Relaxed structures from a DFT study of interstitial B in YOF (R-3m)

They can include metastable forms and reference structures, such as a clean host or a free molecule. Learned potentials proposed many of the starting structures, and made any amorphous part.

A periodic cell (BF22O22Y22, charge +1), relaxed in r2SCAN with forces of up to 0.13 eV/Å left:
67
Lattice="7.5924 -6.5752 0 -7.5924 -2.1917 6.2998 -1.8981 -7.6711 -6.2998" pbc="T T T"
F -0.022 -8.789 -5.664
Y -1.883 -9.864 -4.608
Y 1.865 -9.9 -4.58
Y 3.79 -13.148 -4.517
O 1.807 -7.7 -4.094
O -1.907 -7.648 -4.055
O -0.005 -10.957 -4.025
O 3.8 -10.964 -4.013
O 5.726 -9.72 -2.421
O -0.017 -13.152 -2.334
O -5.677 -9.854 -2.334
O -1.889 -9.825 -2.349
O 1.915 -9.841 -2.346
O 0.02 -6.569 -2.326
O -3.817 -6.544 -2.252
Y -0.021 -10.957 -1.784
Y -3.761 -10.935 -1.834
Y 3.818 -10.911 -1.765
Y 1.884 -7.681 -1.769
Y -5.754 -7.642 -1.801
Y -1.873 -7.636 -1.787
Y 0.05 -4.37 -1.796
Y 5.826 -7.619 -1.626
F -3.809 -8.77 -0.797
F 1.946 -5.449 -0.757
F -1.864 -5.306 -0.803
F -5.666 -12.052 -0.68
F -1.866 -12.021 -0.723
F 1.803 -11.935 -0.686
F -7.553 -8.761 -0.682
F 0.06 -8.822 -0.726
F 0.073 -2.261 -0.727
F 3.818 -8.856 -0.638
F -1.738 -7.524 0.451
F -3.764 -11.017 0.63
F 1.907 -7.629 0.618
F -5.686 -7.549 0.62
F -1.883 -14.19 0.674
F 5.735 -7.686 0.665
F 0.041 -4.414 0.654
F 3.785 -4.367 0.699
F -0.147 -10.876 0.844
F -3.799 -4.668 0.792
Y -4.074 -8.916 1.375
Y -1.926 -12.112 1.678
Y -7.656 -8.765 1.677
Y 3.812 -8.764 1.7
Y 0.015 -8.677 1.706
Y -1.822 -5.505 1.69
Y 1.91 -5.473 1.704
Y -5.805 -5.397 1.664
O 1.916 -9.834 2.199
O -1.882 -3.285 2.207
O -2.108 -9.358 2.3
O -7.611 -6.579 2.253
O 0.056 -6.552 2.263
O 3.806 -6.584 2.255
O -3.412 -7.071 2.367
B -2.623 -8.151 3.131
O -3.772 -8.831 3.941
O -5.557 -5.515 3.863
O 0.143 -8.848 4.006
O -1.892 -5.374 3.975
Y -0.107 -6.652 4.497
Y -5.609 -3.317 4.52
Y -3.684 -6.549 4.663
F -1.866 -7.636 5.816
